Compound, Symmetry, Case, Functional, Remark, Volume [Å³ per atom], expt.
LaAl₂GaO₆, No. 146, -, MACE-MPA-0 (machine-learned potential), -, 10.7, -
indium mononitride, -, uniaxial [0001] strain of -1.5%, AM05, -, 15.4, unstrained InN (P63mc): volume = 15.39 Å³/atom (diffraction)
Ti4MoN5, R-3m, -2% biaxial strain in the (0001) plane, PBE, -, 9.5, -
beta-tetraphosphorus pentasulfide, -, at a pressure of 2 GPa, r²SCAN+D3(BJ), -, 20.6, P4S5 (P21/m) at ambient pressure: volume = 23.20 Å³/atom (diffraction)
CdZnS2, Ima2, -, PBE, -, 22.9, -
rock-salt caesium iodide, -, (001) in-plane biaxial strain of +1.5%, PET-MAD-S 1.6 (machine-learned potential), -, 60.3, unstrained CsI (Pm-3m): volume = 47.62 Å³/atom (diffraction)
Na₂CoSnO₄, No. 12, -, r2SCAN, -, 11.3, -
ordered Ga₀.₅Al₀.₅N, No. 160, -, LDA, -, 10.7, -
ZrTi₂GeO₈, No. 2, -, PBE, -, 11.0, -
ordered Hg₀.₅Zn₀.₅Se, No. 156, -, PBEsol, -, 25.6, -
FeCoB₂, No. 119, uniaxial [100] strain of -0.5%, PET-OMat-S (machine-learned potential), -, 7.9, -
holmium monoarsenide, No. 225, -, PBEsol, not the ground state, 23.5, volume = 24.00 Å³/atom (diffraction)